Calculations on monoclinic AgCuSe6 (space group C2/m, monoclinic) with r2SCAN+rVV10 yield a shortest distance from Ag to its first shell of neighbours of 2.631 Å and a longest distance from Ag to its first shell of neighbours of 2.631 Å.
With PET-OMat-S (machine-learned potential), we obtain for orthorhombic CoFe2MnNi (space group Fmm2, orthorhombic) (remark: without LO-TO splitting) a highest zone-center phonon of 290 cm-1.
With DFT-PBEsol, we obtain for tetragonal LaPbRu (space group P4/nmm, tetragonal) (remark: without LO-TO splitting) a highest zone-center phonon of 167 cm-1.
With DFT-PBEsol, we obtain for orthorhombic Mn2Pb3Sn (space group Fmm2, orthorhombic) (-1.2% equibiaxial strain in (001)) a volume of 21.2 Å³/atom.
With DFT-PBEsol, we obtain for Gd3Al5O12 (space group Ia-3d) (on the lattice of Gd3Ga5O12) a mean distance to the nearest neighbour of 1.906 Å and a mean distance from the Al site to its first shell of neighbours of 1.888 Å.
Calculations on tetragonal AuCu2In2NiTa2 (space group P-4m2, tetragonal) with SevenNet-l3i5 (machine-learned potential) (remark: doubtful: it relaxed to a cell whose proportions differ from the given one's by over 8%) yield an elastic constant C44 of 30.86 GPa, a Poisson's ratio (Hill average) of 0.415, a longitudinal speed of sound in a polycrystal of 3.934 km/s, a transverse speed of sound in a polycrystal of 1.503 km/s and an elastic Debye temperature of 201.2 K.
Calculations on hexagonal Al2GaLa2Sn (space group P-6m2, hexagonal) (P-6m2 chemical order, 25% hetero-pairs) with DFT-PBEsol yield a calculated band gap of 0.00 eV.
With DFT-HSE06, we obtain for NiAs-type MgS a volume of 17.6 Å³/atom. Measurements on MgS (Fm-3m) find a volume of 17.61 Å³/atom (diffraction).
Calculations on monoclinic Nb2PtS6 (space group C2/m, monoclinic) (+2.4% biaxial strain parallel to (001), zero out-of-plane strain) with r2SCAN+D3(BJ) yield a calculated band gap of 0.00 eV.
Calculations on CuGeSiP3 (space group Cm) (-0.75% biaxial strain in the (100) plane) with DFT-PBEsol yield a volume of 18.2 Å³/atom.
With DFT-r2SCAN, we obtain for orthorhombic Ba2Lu2O5 (space group Ima2, orthorhombic) (+0.75% equibiaxial strain in (100)) a longest distance from Ba to its first shell of neighbours of 2.958 Å and a strain normal to the (100) plane of -0.625 %.
With DFT-HSE06, we obtain for rhombohedral Br2CaPbSe2Tl2 (space group R3m, rhombohedral) a calculated band gap of 1.68 eV.
Calculations on hexagonal GeHf3Si2Zr3 (space group P-62m, hexagonal) (cell parameters taken from Hf3Ti3GeSi2) with DFT-PBEsol yield a bulk modulus of 211 GPa.
With PET-OMAD-S (machine-learned potential), we obtain for Cd7HgS7Se (space group R3m) (-1% uniaxial strain along [0001]) a volume of 25.1 Å³/atom.
Calculations on Ag2MnSiSe4 (space group I-4) with DFT-PBEsol (remark: doubtful) yield a hole mass (harmonic mean over directions) of 1.266 m_e.
Calculations on monoclinic Cu2MgS2Se2Sn (space group C2, monoclinic) with M06-HF yield a calculated band gap of 6.56 eV.